Simulation summary

CO2 phase I was studied in optB88-vdW, where its bulk modulus B0 equals 13 GPa. In experiments on CO2 (Pa-3), the bulk modulus is 6.1 GPa (I).

PtAu4Mg4 (I4/mmm) was studied in EAM (force field) (remark: doubtful: it relaxed to a cell whose proportions differ from the given one's by over 8%), where its lowest ω_opt(Γ) (< 0 if imaginary) equals 25.98 1/cm.

MnNi3Co3Pt (P4mm) was studied in optB88-vdW, where its density of electronic states g(E) within roughly 0.2 eV on either side of the Fermi level equals 0.997 states/eV per atom, its degree of spin polarisation around EF equals -52.11 % and its max. atomic spin moment ms equals 3.151 Bohr magnetons.

ZnCd2MgSe4 (P-42m) was studied in AM05 (remark: without LO-TO splitting), where its top zone-centre optical mode equals 287 1/cm.

Lu2GeSe (R-3m) was studied in PBEsol, where its density of electronic states g(E) within roughly 0.2 eV on either side of the Fermi level equals 0.220 states/eV per atom, its avg. Fermi velocity vF equals 5.434 10⁵ m/s, its modulus of rigidity (Hill average) equals 47.07 GPa, its VRH Young's modulus equals 116.6 GPa, its elastic stiffness coefficient c11 equals 128.3 GPa and its elastic stiffness coefficient c12 equals 42.11 GPa.

Within SevenNet-l3i5+D3(BJ) (machine-learned potential), FeBeSi (I4mm) is found to have an elastic stiffness coefficient c44 of 76.85 GPa, a Poisson's ratio νH in the Hill approximation of 0.389, a longitudinal wave velocity of the polycrystalline aggregate of 6.556 km s⁻¹, a transverse elastic wave velocity in the polycrystal of 2.799 km s⁻¹ and a Debye characteristic temperature from elastic data of 446.1 K.

Within PET-OMAD-S (machine-learned potential), BiGa2Ag3Se6 (C2/m) is found to have a bulk modulus B0 of 68 GPa.

Within PET-OMat-S (machine-learned potential), Fe2MgSr3O9 (P3m1) (remark: without LO-TO splitting) is found to have a top zone-centre optical mode of 594 1/cm.

Within r²SCAN, MoFeCa2O6 (I4/m) (on the lattice of Sr2FeMoO6) is found to have a ⟨dNN⟩ of 2.070 Å and a Ca-site bond length averaged over the 12 nearest neighbours of 2.804 Å.

Ni7Pt (P-6m2) was studied in PET-OMat-S (machine-learned potential) (remark: without LO-TO splitting), where its top zone-centre optical mode equals 277 1/cm.

Within rMS-RPBEl, VNbS2Se2 (P-3m1) (remark: doubtful: it includes the strain energy of another functional's geometry) is found to have a heat of formation of -0.76 eV atom⁻¹.

Within LDA, Ga3InNAs3 (P3m1) (remark: doubtful: it includes the strain energy of another functional's geometry) is found to have a heat of formation of -0.12 eV atom⁻¹.

CoKF3 (P4/mmm) (+0.75% uniaxial strain along [001]) was studied in PBEsol, where its net spin moment equals 0.00 μB/atom.

Sr3PbH2 (Cmcm) (on the lattice of Ca3PbH2) was studied in HISS, where its bulk modulus B0 equals 59 GPa.

ZnCoTaSc (P4mm) was studied in r²SCAN, where its density of electronic states g(E) within roughly 0.2 eV on either side of the Fermi level equals 0.708 states/eV per atom and its avg. Fermi velocity vF equals 2.628 10⁵ m/s.

Cs3KAg2Sb2 (Pm) was studied in PBEsol (remark: doubtful), where its average electronic part of the relative permittivity equals 7.276 and its mean long-wavelength refractive index equals 2.697.

ZrGeO4 (P4/nbm) (-1% biaxial strain in the (001) plane) was studied in HSE06, where its calculated energy band gap equals 5.44 eV.

BiCdSeS (R3m) was studied in r²SCAN, where its average volume per atom equals 25.0 Å^3/atom.

NiUBa2O6 (Fm-3m) was studied in r²SCAN (remark: doubtful), where its harmonic mean of the directional hole effective masses equals 1.365 m₀.

MoNbC2 (P-62m) was studied in LDA (remark: doubtful: the average over energy may be far from the value at the Fermi level itself, and can even change the other way), where its density of electronic states g(E) within roughly 0.4 eV on either side of the Fermi level equals 0.578 states/eV per atom.

HgNaS (C2/m) was studied in PET-MAD-S 1.6 (machine-learned potential), where its heat of formation equals -0.75 eV atom⁻¹.

Within PET-OMAD-S (machine-learned potential), AlZr6Mg (Cmmm) (Cmmm order) is found to have a heat of formation of -0.15 eV atom⁻¹.

Within HSE06, cubic ZrO2 (Fm-3m) is found to have an average volume per atom of 10.9 Å^3/atom. In the lab, it shows a volume of 10.99 Å³/atom (diffraction).

Al2InZr (P4/mmm) was studied in r2SCAN+rVV10 (remark: doubtful), where its avg. Fermi velocity vF equals 6.511 10⁵ m/s.